Task: estimate the PBE0 result for Pb2ZrHfO6 (Amm2).
Answer: calculated E_gap 3.94 eV

Task: estimate the GGA-PBE result for Y5Al2N7 (R-3m) (remark: doubtful: the gap is so narrow that the bands may be inverted).
Answer: mh* (harmonic average over directions) 0.434 m_0

Task: estimate the GGA-PBEsol result for Ga2AlN3 (No. 186) (+3.38% shear, axes [0001] and [11-20]).
Answer: average electron effective mass 0.21 m_0

Task: estimate the GGA-PBEsol result for Pb2ZrTiO6 (P4mm).
Answer: cell parameter a 5.629 Å, lattice parameter c 4.271 Å, mass per unit volume 7.968 g/cm^3, avg. NN distance rNN 2.035 Å, minimum first-shell distance around Zr 1.979 Å and largest Zr–ligand distance in the first coordination shell 2.292 Å

Task: estimate the PBE+D3(BJ) result for ordered CdI1.5Cl0.5 (No. 166).
Answer: cell parameter a 8.291 Å, lattice parameter c 20.29 Å, mass per unit volume 5.289 g/cm^3, avg. NN distance rNN 2.877 Å, minimum first-shell distance around I 2.967 Å and largest I–ligand distance in the first coordination shell 2.975 Å

Task: estimate the MACE-MPA-0 (machine-learned potential) result for hafnium germanate (No. 65) ((010) plane strained biaxially by -1.6%).
Answer: volume per atom 10.9 A^3/atom
When unstrained HfGeO4 (I41/a) is measured, the volume is 10.34 Å³/atom (diffraction).

Q: What does PET-MAD-S 1.6 (machine-learned potential) give for Li2GeO3 (Cmc21) (-0.8% biaxial strain in the (001) plane)?
A: The volume per atom is 10.4 A^3/atom.
In the lab, unstrained Li2GeO3 (Cmc21) shows a volume of 10.66 Å³/atom (diffraction).

Task: estimate the HSE06@PBE result for LaYAl2O6 (R32).
Answer: calculated E_gap 6.68 eV

Task: estimate the PBE+U result for a 2D form of MnBi2Te4 (strained +0.8% along both in-plane axes).
Answer: electron affinity χ 3.94 eV

Task: estimate the GGA-PBE result for SrAl2SnO6 (R32).
Answer: volume per atom 10.8 A^3/atom

Task: estimate the PBE+D3 result for a sheet of SnP2S6 (+1% biaxial strain in its plane).
Answer: calculated E_gap 1.28 eV

Task: estimate the r2SCAN meta-GGA result for a 2D form of SnZrS2Se2 (constrained to the SnPtS2Se2 lattice).
Answer: calculated E_gap 0.00 eV